| Crystal | Symmetry | Theory | Elastic shear modulus [GPa] | E [GPa] | lab value |
|---|---|---|---|---|---|
| Fe5 Si3 | Cmmm | r2SCAN | 154 | 384 | Fe5 Si3 (P63/mcm): Young's modulus 225 GPa (polycrystal, 273 K, flexural resonance) |
| Fe1 Hf4 Si1 | P4/mcc | r2SCAN | 61 | 158 | - |
| Ag2HgGeTe4 | I-4 | r2SCAN+D4 | 14 | 38 | - |
| Ba2 Fe7 Ga1 Mn2 O16 | Pc | r2SCAN+U | 46 | 122 | - |
| Co1 Ti3 W6 | P4/mmm | r2SCAN | 107 | 278 | - |
| Al2 O6 Sc1 Y1 | I41/a | r2SCAN | 97 | 245 | - |
| AcAs | Fm-3m | r2SCAN+rVV10 | 42 | 104 | - |
| Bi1 Cr3 Zr2 | P21/m | r2SCAN | 58 | 143 | - |
| Se4Br2 | C2 | r2SCAN+rVV10 | 8 | 19 | - |
| Ba1 Mo1 Na1 O6 W1 | F-43m | r2SCAN+U | 91 | 231 | - |
| Ni2 Pd13 | P-1 | r2SCAN | 58 | 156 | - |
| Ba4 Ir2 O12 Ti1 | R-3m | r2SCAN | 66 | 167 | - |
| Mo2 V1 | C2/m | r2SCAN | 101 | 267 | - |
| Bi1 Pd2 Sr1 | Pmmn | r2SCAN+rVV10 | 17 | 46 | - |
| Be2TeSe | I-42d | r2SCAN | 49 | 119 | - |
| Al3 Co2 Fe3 | R3m | r2SCAN | 84 | 216 | - |
| Cr1 O6 V3 | Ia-3 | r2SCAN+U | 88 | 233 | - |
| Al5 Os8 Re2 Ta5 | I4/m | r2SCAN | 145 | 372 | - |
| monoclinic bismuth manganite | C2/c | r2SCAN+U | 59 | 148 | - |
| Ca3NbO6 | R-3 | r2SCAN | 38 | 103 | - |
| iron(III) antimonate | P21/c | r2SCAN+U | 105 | 268 | - |
| Ge1 Ir1 O6 Sr1 | P312 | r2SCAN | 50 | 131 | - |
| Cl2 Mo5 O14 | Cm | r2SCAN+rVV10 | 31.8 | 74.9 | - |
| Au1 Ni1 S2 | R-3m | r2SCAN | 28 | 77 | - |
| Ag1 Cu2 S4 Sb1 | I-42m | r2SCAN | 22 | 59 | - |
| Cs1 F3 V1 | P63mc | r2SCAN+U | 25 | 65 | - |
| S1 Sb2 Tl2 | R-3m | r2SCAN+rVV10 | 14 | 34 | - |
| Pm3TlC | Pm-3m | r2SCAN+rVV10 | 55 | 132 | - |
| F1 Mo1 O1 | Pmn21 | r2SCAN+U | 42 | 116 | - |
| Be6 Ti1 | I4/mmm | r2SCAN | 102 | 240 | - |
| B1 C1 P1 Si1 | R3m | r2SCAN | 175 | 401 | - |
| Fe2Pd3CuAl6 | P-3m1 | PBEsol | 73 | 189 | - |